Computed values

- trigonal CsRbLiAlH6 in P3m1, No. 156: DFT (PBEsol) calculated band gap 2.49 eV
- orthorhombic Hf3ZrTi2Au3Cu3 in Cmm2, No. 35, ε_[001] = +2.4%, uniaxial: DFT (r2SCAN) (remark: without LO-TO splitting) top optical phonon 250 cm-1
- SrPd3PtAg in R3m: DFT (r2SCAN) density of states within about 0.4 eV of the Fermi level 0.568 states/eV per atom, highest zone-centre vibration of the computed cell 253.1 cm⁻¹, energy of mixing from SrPd4Ag and SrPt4Ag in the F-43m structure -2.237 meV/atom
- cubic Tl4As3Bi in P-43m, No. 215: DFT (PBEsol) energy of formation 0.20 eV/atom
- orthorhombic TiV2TaSi4 in Pmm2, No. 25: hybrid DFT (HSE06) density of states within about 0.2 eV of the Fermi level 0.399 states/eV per atom
- trigonal NiCu3Ag2 in P-3m1, No. 164: EAM (force field) volume 13.9 Å³/atom
- TiTaMoRu3 in P3m1: PET-MAD-S 1.6 (machine-learned potential) lowest optical phonon at the zone centre (negative if imaginary) 107.4 cm⁻¹
- cubic MgScZnNi in F-43m, No. 216: PET-OMat-S (machine-learned potential) (remark: without LO-TO splitting) top optical phonon 267 cm-1
- rhombohedral Sc3As2 in R-3m, No. 166: PET-OMAD-S (machine-learned potential) elastic constant C44 39.02 GPa, Poisson's ratio (Hill average) 0.283, longitudinal speed of sound in a polycrystal 5.048 km/s, transverse speed of sound in a polycrystal 2.778 km/s, elastic Debye temperature 330.8 K
- LaYPdZn in Amm2: DFT (PBEsol) bulk modulus 66 GPa
- BaRh2GaAs in I4mm, +1% biaxial strain in the (100) plane, other dimensions held: DFT (PBEsol) lowest optical phonon at the zone centre (negative if imaginary) 89.87 cm⁻¹
- monoclinic Ti4RhAu7 in C2/m, No. 12: PET-OMat-S (machine-learned potential) bulk modulus 146 GPa
- GaInN2 in Pmn21, on the lattice of ScInN2: TPSSh calculated smallest direct gap 0.449 eV; vs measured: In0.5Ga0.5N (alloy, wurtzite, P63mc): band gap 1.75 eV (film, 295 K, optical absorption)
- Zr2Pt2GaSb in I-42d, at 2 GPa: PET-MAD-S 1.6 (machine-learned potential) volume 20.4 Å³/atom
- SiGe7 in P-4m2, at 2 GPa: DFT-LDA lowest optical phonon at the zone centre (negative if imaginary) 66.16 cm⁻¹
- tetragonal SrRhGa in P4/nmm, No. 129, (001) plane strained biaxially by +0.75%: DFT-LDA volume 22.4 Å³/atom
- tetragonal K2AlH5 in P4/mmm, No. 123: PBEsol+D3(BJ) volume 14.1 Å³/atom
- tetragonal KGaSnS4 in I-4, No. 82: DFT (r2SCAN) calculated band gap 2.93 eV; vs measured: KGaSnS4 (cubic, Pa-3): band gap 2.1 eV
- Sc4GaN5 in Immm: hybrid DFT (HSE06) calculated smallest direct gap 1.894 eV
- monoclinic Nb3WB4 in Cm, No. 8: DFT (r2SCAN) energy of formation -0.76 eV/atom
- trigonal Al3PAsSb in P3m1, No. 156, ε_biax = +2.4% in the (11-20) plane, all other strains zero: B3PW91 calculated smallest direct gap 1.451 eV
- SrPbF6 in R-3: DFT (r2SCAN) density 4.147 g/cm³, mean distance to the nearest neighbour 2.114 Å, shortest distance from Pb to its first shell of neighbours 2.071 Å, longest distance from Pb to its first shell of neighbours 2.071 Å
- CdZn4Se2Te3 in R3m: hybrid DFT (HSE06) (remark: without LO-TO splitting) top optical phonon 223 cm-1
- cubic Mg7ZnSn4 in P-43m, No. 215: DFT (PBEsol) lowest optical phonon at the zone centre (negative if imaginary) 43.32 cm⁻¹
- trigonal TiNbAlC in P-3m1, No. 164: DFT (PBEsol) phonon-limited resistivity at 300 K 19.9 μΩ cm; vs measured: TiNbAlC (P63/mmc): resistivity 78 μΩ cm (300 K)
- chalcopyrite CuAlS2, at 8 GPa: WC calculated band gap 1.82 eV; vs measured: CuAlS2 (I-42d) at ambient pressure: band gap 3.35 eV
- tetragonal Ga2AlPAs2 in I-4m2, No. 119: PET-OMAD-S (machine-learned potential) energy of formation -0.37 eV/atom
- rhombohedral Nb2TaMo4 in R3m, No. 160: DFT (r2SCAN) resistivity from phonons at 300 K (in the basal plane) 6.066 μΩ cm, resistivity from phonons at 300 K (along c) 6.968 μΩ cm, electron-phonon coupling constant λ 0.259, electrons' mean free path at 300 K 15.31 nm
- In4Al3NP6 in R3m: r2SCAN+rVV10 volume 21.8 Å³/atom
- B20 MnSi in P213, +2.25% biaxial strain in the (001) plane: PET-OMat-S (machine-learned potential) energy relative to the unstrained cell 12.32 meV/atom, mean in-plane stress, positive in tension 7.296 GPa
- NiAs-type AlAs, (0001) plane strained biaxially by +2.4%: optB88-vdW volume 19.8 Å³/atom; vs measured: unstrained AlAs (F-43m): volume 22.67 Å³/atom (diffraction)
- Bi3ScS3Te3 in Pm: PET-OMat-S+D3(BJ) (machine-learned potential) energy of formation -0.69 eV/atom